monoclinic AgCrTe₄Zr (P2/m) by SevenNet-l3i5 (machine-learned potential) => K0 33 GPa
InAlO3 (R3c) by r2SCAN meta-GGA => K0 191 GPa
rhombohedral Cl₆SiZn (R3̄) by MACE-MPA-0 (machine-learned potential) => K0 24 GPa
trigonal GaN₃Sc₂ (P3̄m1), in the unit cell of Sc₂AlN₃ by DFT (PBE) => K0 236 GPa
orthorhombic GeNi₂Si (Pmn2₁) by SevenNet-0 (machine-learned potential) => K0 149 GPa
Ba2PbSn3O9 (P4/mmm) by MACE-MPA-0 (machine-learned potential) => K0 136 GPa
orthorhombic Cu₆GaGe (Pmm2) by PET-OMAD-S (machine-learned potential) => K0 130 GPa
cubic perovskite CaSnO3 (Pm-3m) by LAK => K0 170 GPa [lab value: CaSnO3 (Pnma): bulk modulus = 163 GPa (high-pressure diffraction)]